TaWS2Se2 [P-6m2]; DFT-LDA; N(E) within ~0.2 eV of EF: 0.460 states/eV per atom
PdNiZn2 [Pmmm], +2.4% shear strain between [100] and [001]; r2SCAN meta-GGA; calculated band gap: 0.0 eV
BC2N [Pmm2], -0.75% equibiaxial strain in (100); GGA-PBEsol; calculated band gap: 1.6 eV; vs experiment: unstrained BC2N (phase not stated): band gap 2.1 eV (indirect, high-resolution EELS)
scheelite-type strontium molybdate [I41/a], uniaxial [001] strain of +1%; HSE06@PBE; calculated direct gap Eg,dir: 5.532 eV
alpha-alane (aluminum hydride), -2.4% equibiaxial strain in (0001); DFT-LDA; effective mass of electrons: 0.31 m_e
Ba2ScTaO6 [P4/mmm]; SevenNet-l3i5 (machine-learned potential) (remark: without LO-TO splitting); maximum zone-center phonon frequency (no LO-TO splitting): 716 cm⁻¹
Sn2Si3CGe4 [R3m]; PET-OMAD-S (machine-learned potential); arithmetic mean of the Voigt and Reuss shear moduli: 41.20 GPa; VRH-averaged elastic modulus E: 104.4 GPa; elastic stiffness coefficient c11: 130.3 GPa; elastic stiffness coefficient c12: 44.30 GPa; elastic stiffness coefficient c13: 42.18 GPa; elastic stiffness coefficient c33: 156.9 GPa
Be2ZnF6 [C222]; r2SCAN meta-GGA; effective mass of electrons: 0.77 m_e
Hf3PtSi4 [Pm]; GGA-PBEsol; calculated band gap: 0.0 eV
MoReS4 [C2/m], uniaxial [001] strain of -1%; PBE+D3(BJ); calculated band gap: 0.0 eV
Sn2Ge3Si3 [P3m1]; LAK; formation energy from the elements: 0.1 eV per atom
fluorite hafnium oxide; GGA-PBEsol; cell volume per atom: 11 Å³ per atom; vs experiment: volume 11.15 Å³/atom (diffraction)
Pb2HfZrO6 [P4/mmm]; rVV10 (remark: doubtful: it includes the strain energy of another functional's geometry); formation energy from the elements: -2.7 eV per atom
KPdNiF5 [Imma]; PBE+U; total magnetic moment per atom: 0.0 μB per atom
Sr4Bi2O [I4/mmm]; DFT-LDA; arithmetic mean of the Voigt and Reuss shear moduli: 30.20 GPa; VRH-averaged elastic modulus E: 74.97 GPa; elastic stiffness coefficient c11: 100.8 GPa; elastic stiffness coefficient c12: 25.31 GPa; elastic stiffness coefficient c13: 24.40 GPa
LaGa2 [P6/mmm]; MS2; N(E) within ~0.2 eV of EF: 0.516 states/eV per atom; ⟨vF⟩: 4.930 10⁵ m/s
Ba2Ag2PAs [P-6m2]; SevenNet-0 (machine-learned potential); cell volume per atom: 28 Å³ per atom
thortveitite-type indium germanate [C2/m]; GGA-PBEsol; unit-cell parameter a: 6.658 Å; length of lattice vector b: 8.869 Å; c-axis length: 4.961 Å; mass per unit volume: 5.645 g/cm3; mean nearest-neighbour distance: 1.823 Å; cell angle beta (conventional cell): 102.1 degrees; vs experiment: a = 6.647, b = 8.773, c = 4.918 Å (300 K, X-ray diffraction, on the paper's own axes)
orthorhombic iron selenide [Cmme], (001) in-plane biaxial strain of +1.5%, no out-of-plane cell relaxation; rVV10; N(E) within ~0.4 eV of EF: 0.651 states/eV per atom; largest atomic spin magnetic moment: 2.015 μB; E(ε) − E(0): 1.862 meV/atom; mean in-plane normal stress in the tension-positive convention: 1.050 GPa
Li2CuAs [Fm-3m], in the Li2NaAs lattice; r2SCAN+D3(BJ); calculated band gap: 0.0 eV
HfZrN2 [P4/mmm]; vdW-DF; elastic stiffness coefficient c13: 104.6 GPa; elastic stiffness coefficient c33: 500.0 GPa; elastic stiffness coefficient c44: 109.3 GPa; Poisson's ratio νH in the Hill approximation: 0.253; polycrystalline P-wave velocity: 6.481 km/s; vt (polycrystal): 3.725 km/s
ScGe2SbTe5 [P3m1], -2.4% equibiaxial strain in (0001); rVV10; strain perpendicular to the (0001) plane: 1.975 %
zinc-blende InP [F-43m], -1% biaxial strain in the (001) plane; GGA-PBE; cell volume per atom: 26 Å³ per atom; vs experiment: unstrained InP (F-43m): volume 25.27 Å³/atom (diffraction)
orthorhombic magnesium silicon nitride [Pna21]; r2SCAN meta-GGA; hole effective mass (harmonic mean over directions): 1.411 m_e
HfTiO4 [P2/c], +0.8% biaxial strain in the (001) plane; GGA-PBE; calculated band gap: 3.1 eV; vs experiment: HfTiO4 (orthorhombic, Pbcn): optical gap 3.42 eV (film, annealed, indirect allowed transition, XPS Hf:Ti 0.38:0.62, optical absorption)
CuGe2SnO5 [P3m1], +0.5% equibiaxial strain in (0001); DFT-LDA; N(E) within ~0.2 eV of EF: 0.256 states/eV per atom; spin polarisation of the electronic states near the Fermi level: -47.50 %; largest atomic spin magnetic moment: 0.155 μB
wurtzite gallium nitride, at 10 GPa; SevenNet-0 (machine-learned potential) (remark: without LO-TO splitting); maximum zone-center phonon frequency (no LO-TO splitting): 660 cm⁻¹; vs experiment: GaN (P63mc) at ambient pressure: highest zone-centre phonon 692 cm⁻¹ (300 K, inelastic x-ray scattering)
TaVMoO8 [Cm], -3% equibiaxial strain in (100); GGA-PBEsol; hole effective mass (harmonic mean over directions): 2.223 m_e; E(ε) − E(0): 23.14 meV/atom; mean in-plane normal stress in the tension-positive convention: -9.625 GPa
BaCa2Sn3O9 [P4/mmm]; rigid-ion Morse (force field) (remark: without LO-TO splitting); maximum zone-center phonon frequency (no LO-TO splitting): 797 cm⁻¹
BaCa2PAs [P4mm]; GW (G0W0 from PBE); calculated band gap: 2.3 eV
TaPtSe4 [P2/m]; PET-OMat-S (machine-learned potential) (remark: doubtful: it includes the strain energy of another functional's geometry); formation energy from the elements: -0.5 eV per atom
vanadium nitride [P63/mmc], -1% equibiaxial strain in (0001); GFN1-xTB (tight binding); E(ε) − E(0): -0.085 meV/atom; mean in-plane normal stress in the tension-positive convention: -2.193 GPa